Computed values

crystal  symmetry  case  functional  remark  result  measured
Pt$_2$Ga$_2$Al  #164  -  PBEsol  without LO-TO splitting  highest phonon wavenumber at q = 0 (without LO–TO splitting) 318 1/cm  -
In$_2$GeS  #166  -  r2SCAN  -  average volume per atom 22.5 Å3/atom  -
ordered InSe$_{2.5}$S$_{0.5}$  #1  +1% [001] uniaxial strain  r2SCAN+D3(BJ)  without LO-TO splitting  highest phonon wavenumber at q = 0 (without LO–TO splitting) 296 1/cm  -
W$_3$Te$_4$  #176  -1.5% [1$\bar{1}$00] uniaxial strain  PBEsol  -  average volume per atom 23.1 Å3/atom  -
NaRh$_3$B  #191  at the lattice parameters of NaPt$_3$B  PBEsol+DMFT  -  calculated band gap 0.00 eV  -
LaYCu$_2$In$_6$  #38  -  BEEF-vdW  -  density of electronic states g(E) within roughly 0.4 eV on either side of the Fermi level 0.367 states/eV per atom  -
PdNi$_2$Al  #123  pressurized to 7.5 GPa  PBEsol  -  lowest optical phonon frequency at Γ (imaginary shown as negative) 167.2 1/cm  -
Ti$_2$VSi$_2$  #127  +0.5% [110] uniaxial strain  optB86b-vdW  -  density of electronic states g(E) within roughly 0.2 eV on either side of the Fermi level 0.561 states/eV per atom  -
ZrS2  P63mc  -4.5% biaxial strain in the (0001) plane  r2SCAN+D3(BJ)  without LO-TO splitting  highest phonon wavenumber at q = 0 (without LO–TO splitting) 389 1/cm  unstrained ZrS2 (P-3m1): highest zone-centre phonon 335 cm⁻¹ (Raman at room temperature)
SrLi$_2$Te$_2$  #139  -  r2SCAN  -  formation enthalpy -1.44 eV atom⁻¹  -
CaGa$_2$S$_3$Se  #1  -  r2SCAN  -  electron effective mass 0.34 mₑ  -
Fe3GeAl2  P4/mmm  -  r2SCAN  doubtful: it relaxed to a cell whose proportions differ from the given one's by over 8%  elastic stiffness constant C$_{44}$ 41.45 GPa; highest spin magnetic moment among all atomic sites 2.304 Bohr magnetons  -
Sr$_2$NiP  #38  at the lattice parameters of Ca$_2$NiP  HSE06  -  calculated band gap 0.00 eV  -
FeRh$_2$In  #166  +1% equibiaxial strain in (0001)  PBEsol+DMFT  not the ground state  largest long-lived d-shell local moment in the paramagnetic state 3.057 Bohr magnetons; maximum equal-time d-shell moment 3.167 Bohr magnetons  -
RbBrF2  P63/mmc  +2% biaxial strain in the (0001) plane  HSE06  -  average volume per atom 28.5 Å3/atom  -
CaAl$_2$C$_2$  #164  -  MACE-MPA-0 (machine-learned potential)  -  elastic stiffness constant C$_{44}$ 74.57 GPa; isotropic Poisson ratio (VRH) 0.225; polycrystalline P-wave velocity 8.837 km/s; transverse sound velocity v$_t$ of the polycrystalline aggregate 5.262 km/s; Θ$_D$ (elastic) 736.2 K  -
Pt$_2$AgGa  #123  -  PET-OMAD-S (machine-learned potential)  without LO-TO splitting  highest phonon wavenumber at q = 0 (without LO–TO splitting) 227 1/cm  -
Ta$_3$Mo$_4$  #166  -  LDA  -  calculated band gap 0.00 eV  -
ordered Ba$_{0.75}$Sr$_{0.25}$Mg  #229  -  HSE06  -  formation enthalpy -0.06 eV atom⁻¹  -
BeZn$_2$S$_2$Se  #156  -  HSE06  doubtful: it includes the strain energy of another functional's geometry  formation enthalpy -0.91 eV atom⁻¹  -
potassium calcium bromide  #63  -1.5% equibiaxial strain in (001)  HSE06  -  average volume per atom 32.5 Å3/atom  -
dizinc stannate  #121  -  MACE-MPA-0 (machine-learned potential)  -  formation enthalpy -1.51 eV atom⁻¹  -
CsAuZnTe$_2$  #67  -  SevenNet-0 (machine-learned potential)  -  lowest optical phonon frequency at Γ (imaginary shown as negative) -25.96 1/cm  -
AuReO$_4$  #82  -  r2SCAN  doubtful: it relaxed to a cell whose proportions differ from the given one's by over 8%  formation enthalpy -1.00 eV atom⁻¹  -